{"formula": "hexagonal Y8Au", "sg": "#189", "xc": "GGA-PBEsol", "electronic DOS in a window of about ±0.2 eV centered on the Fermi energy [states/eV per atom]": 1.174}
{"formula": "trigonal Ba3P2O2Se6", "sg": "#164", "case": "constrained to the Ba3P2O2S6 lattice", "xc": "evGW0@r²SCAN", "calculated Eg (direct) [eV]": 2.274}
{"formula": "orthorhombic Cs3NbSe2Te2", "sg": "#42", "xc": "PBEsol+D3(BJ)", "hole effective mass (harmonic mean over directions) [m0]": 1.135}
{"formula": "SiAs", "sg": "R3m", "case": "on the lattice of SiP", "xc": "r²SCAN+D3(BJ)", "bulk modulus [GPa]": 66}
{"formula": "trigonal MgBeMn4Se6", "sg": "#156", "xc": "HSE", "maximum atom-resolved spin moment [Bohr magnetons]": 4.545}
{"formula": "MgPt4Ni2Pd2", "sg": "Imm2", "xc": "GGA-PBEsol", "net spin moment [μ_B/atom]": 0.15}
{"formula": "CdIn4Sb4Se", "sg": "R3m", "xc": "PET-MAD-S 1.6 (machine-learned potential)", "remark": "without LO-TO splitting", "highest optical phonon frequency at Γ [1/cm]": 196}
{"formula": "Sr3CaO4", "sg": "Pm-3m", "xc": "MACE-MPA-0 (machine-learned potential)", "aggregate compressional wave velocity VP [km s⁻¹]": 6.100, "transverse acoustic velocity vT in polycrystalline form [km s⁻¹]": 3.653, "elastic Debye temperature θD [K]": 470.0}
{"formula": "trigonal MnCo3Ga2", "sg": "#164", "xc": "GGA-PBEsol", "volume [Å3/atom]": 11.4}
{"formula": "HfZrZn12In2", "sg": "I4/mmm", "case": "on the lattice of HfZrPd12In2", "xc": "GGA-PBEsol", "bulk modulus [GPa]": 109}
{"formula": "SnGe3Se3Te", "sg": "Pm", "xc": "GW (G0W0@PBE)", "calculated Eg [eV]": 0.80}
{"formula": "cubic Zr3Ir", "sg": "#223", "xc": "r²SCAN", "volume [Å3/atom]": 19.7, "measured": "Zr3Ir (I-42m): volume 20.59 Å³/atom (diffraction)"}